{"compound": "hexagonal TaSiC2", "space_group": "P63mc", "method": "GGA-PBEsol", "volume [Å³ per atom]": 12.2}
{"compound": "In2NAs", "space_group": "P3m1", "method": "CHGNet 0.3.0 (machine-learned potential)", "remark": "doubtful: it relaxed to a cell whose proportions differ from the given one's by over 8%", "volume [Å³ per atom]": 21.6}
{"compound": "tetragonal CoGa3", "space_group": "P42/mnm", "system": "uniaxial [100] strain of +2%", "method": "SevenNet-l3i5 (machine-learned potential)", "volume [Å³ per atom]": 16.1, "experiment": "unstrained CoGa3 (P42/mnm): volume 15.60 Å³/atom (diffraction)"}
{"compound": "tetragonal Pb4C3Ge", "space_group": "P-4m2", "method": "PBE+D3(BJ)", "volume [Å³ per atom]": 22.2}
{"compound": "monoclinic GaInO3", "space_group": "Cm", "method": "GGA-PBEsol", "volume [Å³ per atom]": 12.0, "experiment": "GaInO3 (P63/mmc): volume 11.42 Å³/atom (diffraction)"}
{"compound": "rhombohedral LiBiO2", "space_group": "R-3m", "method": "SevenNet-l3i5+D3(BJ) (machine-learned potential)", "volume [Å³ per atom]": 13.2, "experiment": "LiBiO2 (Ibam): volume 14.51 Å³/atom (diffraction)"}
{"compound": "trigonal ordered Ga0.5Al0.5N", "space_group": "P3m1", "method": "PET-OMat-S+D3(BJ) (machine-learned potential)", "volume [Å³ per atom]": 11.0}
{"compound": "NbN", "space_group": "I41md", "method": "SevenNet-0 (machine-learned potential)", "volume [Å³ per atom]": 11.1, "experiment": "NbN (Fm-3m): volume 10.57 Å³/atom (diffraction)"}
{"compound": "tetragonal MoSiC2", "space_group": "P-4m2", "method": "LAK", "volume [Å³ per atom]": 12.0}
{"compound": "orthorhombic Hg2ZnTe3", "space_group": "Imm2", "method": "GGA-PBEsol", "volume [Å³ per atom]": 33.0}
{"compound": "orthorhombic CoNi2Si6", "space_group": "Immm", "system": "uniaxial [100] strain of +1%", "method": "GGA-PBEsol", "volume [Å³ per atom]": 12.8}
{"compound": "rhombohedral In2B3N3As2", "space_group": "R3m", "system": "under 1.5 GPa", "method": "r2SCAN+rVV10", "volume [Å³ per atom]": 12.7}
{"compound": "ReWS4", "space_group": "Pm", "system": "+1.5% uniaxial strain along [100]", "method": "PBE+D3(BJ)", "volume [Å³ per atom]": 17.3}
{"compound": "monoclinic Ga4ScAlN6", "space_group": "Cm", "system": "uniaxial [001] strain of -1.2%", "method": "PET-MAD-S 1.6 (machine-learned potential)", "volume [Å³ per atom]": 11.6}
{"compound": "cubic Mg3Bi2", "space_group": "Pn-3m", "method": "GGA-PBEsol", "volume [Å³ per atom]": 30.9}
{"compound": "trigonal Ga3As2Sb", "space_group": "P3m1", "method": "SCAN", "volume [Å³ per atom]": 24.7}
{"compound": "ilmenite-type NaNbO3", "space_group": "R-3", "method": "SevenNet-l3i5 (machine-learned potential)", "volume [Å³ per atom]": 13.5, "experiment": "volume 12.83 Å³/atom (diffraction)"}
{"compound": "rhombohedral Ni3Ag3In2", "space_group": "R3m", "system": "under 3 GPa", "method": "PET-OMAD-S (machine-learned potential)", "volume [Å³ per atom]": 14.8}
{"compound": "monoclinic PdSb2", "space_group": "C2/c", "method": "GGA-PBEsol", "volume [Å³ per atom]": 24.7, "experiment": "PdSb2 (Pa-3): volume 22.45 Å³/atom (diffraction)"}
{"compound": "rhombohedral Cd3InAlO6", "space_group": "R3m", "system": "under 10 GPa", "method": "GGA-PBE", "volume [Å³ per atom]": 13.7}
{"compound": "orthorhombic ordered Mg0.5Zn0.5O", "space_group": "Pmn21", "system": "uniaxial [010] strain of +1%", "method": "rigid-ion Morse (force field)", "volume [Å³ per atom]": 12.4}
{"compound": "cubic La2MnTiO6", "space_group": "Fm-3m", "method": "LDA", "volume [Å³ per atom]": 11.0}
{"compound": "rhombohedral ordered Ge0.125Si0.875", "space_group": "R3m", "method": "PET-OMat-S (machine-learned potential)", "volume [Å³ per atom]": 20.8}
{"compound": "trigonal MgSnN2", "space_group": "P3m1", "method": "PET-OMat-S+D3(BJ) (machine-learned potential)", "volume [Å³ per atom]": 14.1}
{"compound": "orthorhombic RbFe2F7", "space_group": "Cmmm", "method": "PBE+U", "volume [Å³ per atom]": 13.6}
{"compound": "cubic MnRhNiSn", "space_group": "F-43m", "system": "under 20 GPa", "method": "GGA-PBEsol", "volume [Å³ per atom]": 13.0}
{"compound": "tetragonal Ru2PtCoAl2", "space_group": "P4mm", "method": "GGA-PBE", "volume [Å³ per atom]": 13.5}
{"compound": "tetragonal Ca2ZrTiO6", "space_group": "P4/mmm", "system": "under 3 GPa", "method": "SevenNet-l3i5 (machine-learned potential)", "volume [Å³ per atom]": 12.9}
{"compound": "B2 ZrRu", "space_group": "Pm-3m", "method": "SCAN", "volume [Å³ per atom]": 17.2, "experiment": "volume 17.16 Å³/atom (diffraction)"}
{"compound": "trigonal CdMnTe2", "space_group": "P3m1", "system": "under 1.5 GPa", "method": "GGA-PBEsol", "volume [Å³ per atom]": 31.3}
{"compound": "trigonal CdZn5S6", "space_group": "P3m1", "system": "-1.5% (0001) biaxial strain", "method": "Stillinger-Weber (force field)", "volume [Å³ per atom]": 20.2}
{"compound": "AuAg2CuIn12", "space_group": "Pmm2", "system": "+0.8% biaxial strain in the (100) plane", "method": "r²SCAN", "volume [Å³ per atom]": 24.7}